SnO in Cmc21, at 6 GPa by PBE+D3(BJ) => volume 15.5 Å³ per atom; vs measured: SnO (Cmc21) at ambient pressure: volume = 19.88 Å³/atom (diffraction)
TaVO5 in P2/m, No. 10, +1% biaxial strain parallel to (001) by PET-MAD-S 1.6 (machine-learned potential) (remark: doubtful: it relaxed to a cell whose proportions differ from the given one's by over 8%) => volume 15.9 Å³ per atom; vs measured: unstrained TaVO5 (Pnma): volume = 16.19 Å³/atom (diffraction)
Ag in I4/mmm, No. 139 by SevenNet-l3i5 (machine-learned potential) => volume 18.2 Å³ per atom; vs measured: Ag (Fm-3m): volume = 17.05 Å³/atom (293 K, diffraction)
CaGa2S4 in Cccm, No. 66 by PBEsol => electron effective mass 0.47 electron masses
NbN in Fm-3m, No. 225 by LDA (remark: doubtful: the pseudopotential, basis or grid may have caused an error) => volume 10.6 Å³ per atom; vs measured: volume = 10.52 Å³/atom (diffraction)
IrNi3Si8 in Cmmm, No. 65 by r²SCAN => density of states within about 0.4 eV of the Fermi level 0.212 states/eV per atom
yavapaiite-type BaMoP2O8, uniaxially strained by -1% along [001] by LDA => magnetic moment 0.17 μB per atom
Sc2InN3 in P-3m1, No. 164 by LDA => computed smallest direct gap 2.049 eV